LiMgH₃ [R3c] by vdW-DF2 → average volume per atom 10 Å^3/atom
NbW3 [P4/mmm] by r2SCAN+rVV10 → average volume per atom 16 Å^3/atom
Ti3MoC3N [Amm2] by DFT-r2SCAN → average volume per atom 10 Å^3/atom
wurtzite GaP [P6₃mc], -0.75% biaxial strain in the (10-10) plane by optB88-vdW → average volume per atom 21 Å^3/atom; vs experiment: unstrained GaP (F-43m): volume = 20.24 Å³/atom (diffraction)
MgZrPdAg [F-43m] by r2SCAN+SOC → average volume per atom 18 Å^3/atom
rocksalt NaBr [Fm3̄m] by AM05 → average volume per atom 27 Å^3/atom; vs experiment: volume = 26.64 Å³/atom (diffraction)
MoNi₃ [P6₃/mmc] by DFT-PBEsol → average volume per atom 11 Å^3/atom; vs experiment: MoNi3 (Pmmn): volume = 11.90 Å³/atom (diffraction)
In2TeS5 [P1] by DFT-r2SCAN → average volume per atom 29 Å^3/atom
Pb₄GeCSn₂ [R3m] by BEEF-vdW → average volume per atom 35 Å^3/atom
InGa₂Al₃P₆ [Pmm2] by DFT-r2SCAN → average volume per atom 21 Å^3/atom
MoSi [Pm3̄m] by HSEsol → average volume per atom 14 Å^3/atom
CuHg₂AlTe₄ [I4̄2m] by DFT-PBEsol → average volume per atom 30 Å^3/atom
1T-PtTe₂ by DFT-r2SCAN → average volume per atom 26 Å^3/atom; vs experiment: volume = 24.43 Å³/atom (diffraction)
SnGe₄SSe₄ [R3m], -2% uniaxial strain along [0001] by SG4 (remark: doubtful: it relaxed to a cell whose proportions differ from the given one's by over 8%) → average volume per atom 22 Å^3/atom
InGa₄As₄Bi [Imm2] by DFT-r2SCAN → average volume per atom 26 Å^3/atom
1T-HfS2 [P-3m1], at 2 GPa by r2SCAN+D3(BJ) → average volume per atom 21 Å^3/atom